With r²SCANh, we obtain for ZrGeTe<sub>4</sub> (space group Cmc2<sub>1</sub>) (after r2SCAN+rVV10 structural relaxation) a calculated bandgap of 0.87 eV. Experiment gives it a band gap of 0.5 eV (photoresponse onset).